{"compound": "Tc2SbO6", "space_group": "#15", "method": "hybrid DFT (HSE06)", "sizes of the largest moments within atomic spheres (Tc) [μB]": 1.14}
{"compound": "MgFeIrO6", "space_group": "P-31c", "method": "hybrid DFT (HSE06)", "sizes of the largest moments within atomic spheres (Fe) [μB]": 4.01, "sizes of the largest moments within atomic spheres (Ir) [μB]": 0.78}
{"compound": "C10H10Br2Cl4CuN2", "space_group": "#15", "method": "hybrid DFT (HSE06)", "sizes of the largest moments within atomic spheres (Cu) [μB]": 0.67}
{"compound": "Ag2CrO2(PO4)", "space_group": "#12", "method": "hybrid DFT (HSE06)", "sizes of the largest moments within atomic spheres (Cr) [μB]": 0.90, "sizes of the largest moments within atomic spheres (O) [μB]": 0.19}
{"compound": "TaSeS", "space_group": "#160", "method": "hybrid DFT (HSE06)", "sizes of the largest moments within atomic spheres (Ta) [μB]": 0.36}
{"compound": "CdIrAsO6", "space_group": "#163", "method": "hybrid DFT (HSE06)", "sizes of the largest moments within atomic spheres (Ir) [μB]": 0.88, "sizes of the largest moments within atomic spheres (O) [μB]": 0.10}
{"compound": "AgCoF6", "space_group": "#2", "method": "hybrid DFT (HSE06)", "sizes of the largest moments within atomic spheres (Co) [μB]": 3.06, "sizes of the largest moments within atomic spheres (F) [μB]": 0.20}
{"compound": "BiNiO3", "space_group": "#146", "method": "hybrid DFT (HSE06)", "sizes of the largest moments within atomic spheres (Ni) [μB]": 1.70, "lab value": "BiNiO3 (P-1): ordered moment = 1.76 μB (for Ni, 5 K, neutron powder diffraction)"}
{"compound": "Mn3Cr3O8", "space_group": "#12", "method": "hybrid DFT (HSE06)", "sizes of the largest moments within atomic spheres (Mn) [μB]": 3.99, "sizes of the largest moments within atomic spheres (Cr) [μB]": 2.50}
{"compound": "C16H14Br2CuN2O4", "space_group": "#15", "method": "hybrid DFT (HSE06)", "sizes of the largest moments within atomic spheres (Cu) [μB]": 0.71}
{"compound": "CaCrO(AsO4)", "space_group": "#15", "method": "hybrid DFT (HSE06)", "sizes of the largest moments within atomic spheres (Cr) [μB]": 2.33}
{"compound": "LiAgNiF4", "space_group": "#74", "method": "hybrid DFT (HSE06)", "sizes of the largest moments within atomic spheres (Ni) [μB]": 1.76}
{"compound": "CoGeAsO6", "space_group": "C2/c", "method": "hybrid DFT (HSE06)", "sizes of the largest moments within atomic spheres (Co) [μB]": 3.17}
{"compound": "Rb3CaNp2O9", "space_group": "#164", "method": "hybrid DFT (HSE06)", "sizes of the largest moments within atomic spheres (Np) [μB]": 0.99}
{"compound": "K4CaMn3F12", "space_group": "#229", "method": "hybrid DFT (HSE06)", "sizes of the largest moments within atomic spheres (Mn) [μB]": 4.21}
{"compound": "Pt2IrO6", "space_group": "#12", "method": "hybrid DFT (HSE06)", "sizes of the largest moments within atomic spheres (Ir) [μB]": 0.50}
{"compound": "Cs2MgMnBr6", "space_group": "#166", "method": "hybrid DFT (HSE06)", "sizes of the largest moments within atomic spheres (Mn) [μB]": 4.56}
{"compound": "KSrCoBr5", "space_group": "#15", "method": "hybrid DFT (HSE06)", "sizes of the largest moments within atomic spheres (Co) [μB]": 2.63}
{"compound": "LiPa8S17", "space_group": "#12", "method": "hybrid DFT (HSE06)", "sizes of the largest moments within atomic spheres (Pa) [μB]": 0.88}
{"compound": "Ba2IrF8", "space_group": "#12", "method": "hybrid DFT (HSE06)", "sizes of the largest moments within atomic spheres (Ir) [μB]": 0.53}
{"compound": "Li2Cr3WO8", "space_group": "#9", "method": "hybrid DFT (HSE06)", "sizes of the largest moments within atomic spheres (Cr) [μB]": 2.44, "sizes of the largest moments within atomic spheres (W) [μB]": 0.43}
{"compound": "CaNi2O(PO4)2", "space_group": "#62", "method": "hybrid DFT (HSE06)", "sizes of the largest moments within atomic spheres (Ni) [μB]": 1.32, "sizes of the largest moments within atomic spheres (O) [μB]": 0.28}
{"compound": "K3MnF6", "space_group": "P21/c", "method": "hybrid DFT (HSE06)", "sizes of the largest moments within atomic spheres (Mn) [μB]": 3.30}
{"compound": "In2NbCl4F2", "space_group": "#12", "method": "hybrid DFT (HSE06)", "sizes of the largest moments within atomic spheres (Nb) [μB]": 0.41}